DFT results

compound	symmetry	system	experiment	method	remark	result
Mg2Pd2H	Cmce	-	-	r²SCAN, harmonic	-	lowest optical phonon at Γ (negative if imaginary) by r2SCAN 78 cm⁻¹; highest phonon at Γ without the LO shift by r2SCAN 1460 cm⁻¹; lowest phonon among the waves that double the cell (negative if imaginary) by r2SCAN 39 cm⁻¹; most imaginary phonon (negative, or 0 if there is none) by r2SCAN 0 cm⁻¹; top of the phonon spectrum by r2SCAN 1477 cm⁻¹; mean phonon frequency by r2SCAN 313 cm⁻¹
NiFe<sub>2</sub>O<sub>4</sub>	#12	-	-	r²SCANh	-	calculated band gap 2.5 eV
Hf<sub>2</sub>TiNi<sub>9</sub>	#166	-	-	r2SCAN meta-GGA	-	bulk modulus 204 GPa
ScCr<sub>2</sub>Co	#74	-	-	r2SCAN meta-GGA	-	largest atomic moment 2.83 μB; magnetisation 0.00 T; size of the spin polarisation at Fermi level 0.00 %
AlTiSe<sub>3</sub>	#12	-	-	r²SCAN+rVV10	the magnetic order is undecided	largest atomic moment 0.80 μB; magnetisation 0.10 T; size of the spin polarisation at Fermi level 100 %; lead of parallel spins over the best other order 0.0 meV per magnetic atom
CsFeMoO<sub>5</sub>	#36	-	-	r2SCAN meta-GGA	-	calculated least direct gap 2.34 eV
Fe<sub>2</sub>O<sub>3</sub>	#7	-	Fe2O3 (γ, spinel with vacant octahedral sites, Fd-3m): saturation moment per atom = 0.495 μB (per Fe8/3O4 formula unit)	r²SCAN+U	-	net magnetic moment 0.5 μB per atom
Mg2HfAs	P2/m	-	-	r²SCAN+rVV10	-	volume 21 Å³ per atom
NaAgCuAuS<sub>2</sub>	#12	-	-	r2SCAN meta-GGA	-	density 6.42 g/cm³; energy above competing phases 22 meV/atom; cohesive energy 3.35 eV/atom
Sr3Ge2O7	I4/mmm	-	-	HSE06 hybrid DFT	-	calculated band gap 3.4 eV
Ta<sub>2</sub>NbCo<sub>9</sub>	#164	-	-	r2SCAN meta-GGA	-	largest atomic moment 0.85 μB; magnetisation 0.45 T; size of the spin polarisation at Fermi level 91 %; lead of parallel spins over the best other order 14 meV per magnetic atom
AlSi<sub>2</sub>Bi	#17	-	-	r²SCAN+rVV10	-	density 4.73 g/cm³; energy above competing phases 203 meV/atom; cohesive energy 3.78 eV/atom; states at Fermi level 0.03 per eV per atom
AgFeF<sub>5</sub>	#15	(111) surface plane	-	r²SCAN+U	may be polar	surface energy 0.6 J/m²
BaSi<sub>2</sub>	#212	-	BaSi2 (phase not stated): band gap = 1.3 eV (approximate value)	HSE06 hybrid DFT	-	calculated band gap 0.4 eV
FeVO<sub>3</sub>	#148	transition: Curie	FeVO3 (phase not stated): Curie temperature = 445 K (approximate; small spontaneous net moment vanishes, vibrating coil magnetometer)	HSE06 fit to orders, Monte Carlo	-	Curie temperature by the fit to orders in HSE06 484 K
PdH	F-43m	-	PdH (Fm-3m): cohesive energy = 3.29 eV per atom	r²SCAN+rVV10	-	density 9.71 g/cm³; energy above competing phases -33 meV/atom; cohesive energy 3.51 eV/atom; states at Fermi level 0.22 per eV per atom
W<sub>7</sub>Si<sub>3</sub>	#97	-	-	r2SCAN meta-GGA	-	formation energy 0.0 eV per atom
Zn4O2NF	Pc	-	-	r2SCAN meta-GGA	-	net magnetic moment 0.0 μB per atom
Sc<sub>2</sub>SnO<sub>4</sub>	#14	-	-	r²SCAN+rVV10	-	formation energy -3.2 eV per atom
NbVAsP	#11	-	-	r2SCAN meta-GGA	-	calculated band gap 0.0 eV
Ti<sub>2</sub>W<sub>8</sub>Fe<sub>5</sub>	#136	-	-	r2SCAN meta-GGA	-	density 14.10 g/cm³; energy above competing phases 141 meV/atom; cohesive energy 6.38 eV/atom; states at Fermi level 0.71 per eV per atom
AgInSn<sub>2</sub>As<sub>4</sub>	#82	(110) surface plane	-	r²SCAN+rVV10	-	surface energy 0.7 J/m²
MnGa<sub>4</sub>	#229	-	ordered moment = 0.8 μB (for Mn, at 1.5 K, by neutron powder diffraction, on a polycrystal)	r2SCAN meta-GGA	-	largest atomic moment 1.90 μB; magnetisation 0.00 T; size of the spin polarisation at Fermi level 0.00 %; lead of parallel spins over the best other order -148 meV per magnetic atom
CoPtAl	#63	-	-	r2SCAN meta-GGA	-	net magnetic moment 0.0 μB per atom
TiPtCu2	Cm	-	-	r2SCAN meta-GGA	-	formation energy -0.5 eV per atom
Co2Sb2O5	Pbam	-	-	r²SCAN+U+rVV10	-	density 5.78 g/cm³; energy above competing phases 76 meV/atom
Cu<sub>3</sub>VO<sub>6</sub>	#2	-	-	HSE06 hybrid DFT	-	volume 11 Å³ per atom
Be3(BO3)(CO3)(OH)	P1	-	-	HSE06 hybrid DFT	-	Young's modulus in HSE06 145 GPa; shear modulus in HSE06 57 GPa; bulk modulus in HSE06 103 GPa; Young's modulus over density 62.1 GPa cm³/g
YIn<sub>2</sub>N<sub>3</sub>	#160	-	-	r2SCAN meta-GGA	-	formation energy -0.6 eV per atom
LuMoGe	Cmcm	-	-	r2SCAN meta-GGA	-	formation energy -0.4 eV per atom
Zn<sub>2</sub>Ti<sub>2</sub>O<sub>5</sub>	#8	-	-	r²SCAN+U	-	volume 12 Å³ per atom
Al<sub>4</sub>As<sub>2</sub>Se<sub>3</sub>	#7	-	-	r²SCAN+rVV10	-	volume 24 Å³ per atom